First-principles data

When an isolated sheet of skippenite (Bi2Se2Te) (2 layers) is calculated with r2SCAN+rVV10, the ionization energy is 5.73 eV.
We ran PBE+D3(BJ) on ordered In0.5Al0.5P0.5As0.5 (11-20) (R3m) (16.3 Å film) and found that its ionization energy is 4.87 eV.
We ran PBEsol on the (11-20) surface of GaAlN2 (P3m1) (4.7 Å film) and found that its ionization energy is 5.51 eV.
We ran LAK on the (001) surface of rock-salt ScN (Fm-3m) (13.5 Å film) and found that its ionization energy is 3.86 eV.
We ran PBE+D3(BJ) on GaIn2P3 (100) (I-4m2) (4.0 Å film) and found that its ionization energy is 5.33 eV.
We ran PBE0@PBE on Cl substituting for S (site 3 of 4) in a sheet of Mo3S4Se2 (1 in 12) (remark: doubtful) and found that its ionization energy is 4.80 eV.
When 4H-SiC (10-10) (10.7 Å film, hydrogen-capped) is calculated with SCAN, the ionization energy is 5.20 eV.
We ran PBEsol on Li4SrCTe (11-20) (R3m) (4.3 Å film) (remark: doubtful: the cells may differ in a second way, such as a distortion that only some of them made, so their differences needn't come from the stated change) and found that its ionization energy is 3.04 eV.
We ran PBE+D3(BJ) on ordered Ge0.5Si0.5O2 (100) (Cmmm) (12.1 Å film) and found that its ionization energy is 7.93 eV.
When a sheet of BP (P63/mmc) (3 layers) is calculated with HSE06, the ionization energy is 5.47 eV.
When an isolated sheet of rhombohedral GeSe (2 layers) is calculated with LDA (remark: doubtful), the ionization energy is 5.40 eV. Experimentally, GeSe (orthorhombic (GeS-type, Pnma)) has an ionisation energy of 5.47 eV (photoemission).
When wurtzite ZnS (11-20) (P63mc) (3.8 Å film) is calculated with HSE06@PBE, the ionization energy is 7.19 eV. In the lab, ZnS (phase not stated) shows an ionisation energy of 7.5 eV.